Calculated properties

| Formula | Space group | System | expt. | Functional | Theoretical band gap [eV] |
|---|---|---|---|---|---|
| Zr5SiN8 | F-43m, cubic | - | - | r2SCAN+rVV10 | 1.06 |
| GaAlNAs | P3m1 | - | - | HSEsol | 0.00 |
| PbCsBrCl2 | P4/mmm, tetragonal | +0.75% uniaxial strain along [001] | unstrained PbCsBrCl2 (alloy, Pnma): band gap 2.88 eV | GGA-PBEsol | 1.52 |
| ordered Li4Si0.5Ge0.5O4 | Amm2, orthorhombic | +0.8% uniaxial strain along [010] | - | HSE06@PBE | 6.44 |
| GeSi5 | P2/m, monoclinic | at 3 GPa | - | HSE06@PBE | 1.04 |
| ordered Mg0.75Zn0.25Te | Cmmm, orthorhombic | -1.5% uniaxial strain along [001] | - | mBJ | 0.70 |
| ordered Mg0.5Hg0.5Te5 | C2/m, monoclinic | - | - | HSE | 0.00 |
| WTi | P21/m, monoclinic | - | - | rev-vdW-DF2 | 0.00 |
| Er2Si2O7 | C2/m | - | - | HSE | 6.32 |
| CuAu-ordered GaAlN2 | P-4m2 | - | - | revTPSS | 2.68 |
| Sn4Cu3Ag7Pd2 | Pm, monoclinic | -1.2% uniaxial strain along [001] | - | GGA-PBE | 0.00 |
| ordered Pb2Hf0.5Zr0.5SnO6 | Amm2, orthorhombic | +1% biaxial strain in the (100) plane | - | HSE06@PBE | 3.40 |
| theta-Ga2Cu | - | -2.25% biaxial strain in the (001) plane | - | vdW-DF-cx | 0.00 |
| ordered Na0.5Li0.5NbO3 | R3, rhombohedral | at 12 GPa | - | GGA-PBE | 3.33 |
| PbMgLi2 | P63/mmc, hexagonal | +2.4% biaxial strain in the (10-10) plane, other dimensions held | - | HSE | 0.00 |
| 8H-zinc(II) sulfide | - | -1.2% biaxial strain in the (0001) plane | unstrained ZnS (8H, P63mc): band gap 3.83 eV | HSE06@PBE | 3.37 |
| AlBAs2 | R3m | +1.5% uniaxial strain along [0001] | - | PBE0@PBE | 1.56 |
| MgSeO4 | Cmcm | - | - | PBEsol+D3 | 2.87 |
| InGe2BiSe5 | P3m1 | - | - | rev-vdW-DF2 | 0.00 |
| GeSnSe2Te | R3m | - | - | rVV10 | 0.00 |
| CdPdSi | Fmmm, orthorhombic | at 4.5 GPa | - | GGA-PBEsol | 0.00 |
| WZ aluminum arsenide | - | +1.5% uniaxial strain along [1-100], other dimensions held | unstrained AlAs (zincblende, F-43m): band gap 2.13 eV (300 K) | GW (G₀W₀@PBEsol) | 2.21 |
| Zr2PbBaO6 | P4/mmm, tetragonal | +0.5% biaxial strain in the (001) plane | - | HSE06@PBE | 4.65 |
| zinc-blende boron phosphide | - | - | band gap 2.0 eV (298 K) | GW (G₀W₀@PBE) | 1.91 |